Al4In (I4/mmm, #139) was studied in PET-OMat-S (machine-learned potential), where its elastic constant C44 equals 11.84 GPa. cadmium germanium nitride (P3m1, #156) was studied in PET-OMAD-S (machine-learned potential), where its elastic constant C44 equals 41.07 GPa. NiFeSi4 (R-3m, #166) was studied in PET-OMat-S (machine-learned potential), where its elastic constant C44 equals 40.23 GPa, its Poisson's ratio (Hill average) equals 0.363, its longitudinal speed of sound in a polycrystal equals 6.492 km/s, its transverse speed of sound in a polycrystal equals 3.011 km/s and its elastic Debye temperature equals 428.7 K. HgCdSTe (P3m1, #156) was studied in SevenNet-l3i5 (machine-learned potential), where its elastic constant C44 equals 10.06 GPa, its Poisson's ratio (Hill average) equals 0.371, its longitudinal speed of sound in a polycrystal equals 2.861 km/s, its transverse speed of sound in a polycrystal equals 1.296 km/s and its elastic Debye temperature equals 137.8 K. Within PET-OMat-S (machine-learned potential), Fe2Co3Ni3 (P-4m2) is found to have an elastic constant C44 of 138.0 GPa. Within PET-OMat-S (machine-learned potential), FeMoCsP2 (I-4m2, #119) is found to have an elastic constant C44 of 20.38 GPa. Within MACE-MPA-0 (machine-learned potential), MnCoS2 (R-3m) is found to have an elastic constant C44 of 38.51 GPa, a Poisson's ratio (Hill average) of 0.315, a longitudinal speed of sound in a polycrystal of 5.088 km/s, a transverse speed of sound in a polycrystal of 2.644 km/s and an elastic Debye temperature of 358.4 K. When AgInTe2 (I-42d) is measured, the longitudinal speed of sound is 3.159 km/s (diamond-like, ceramic, ultrasonic resonance interference), the transverse speed of sound is 1.504 km/s (polycrystal, 295 K, ultrasonic pulse-echo) and the Debye temperature is 156 K (calorimetric, low-temperature heat capacity). silver indium telluride (I-42d, #122) was studied in DFT (LDA), where its elastic constant C44 equals 21.04 GPa, its Poisson's ratio (Hill average) equals 0.369, its longitudinal speed of sound in a polycrystal equals 3.427 km/s, its transverse speed of sound in a polycrystal equals 1.561 km/s and its elastic Debye temperature equals 164.8 K.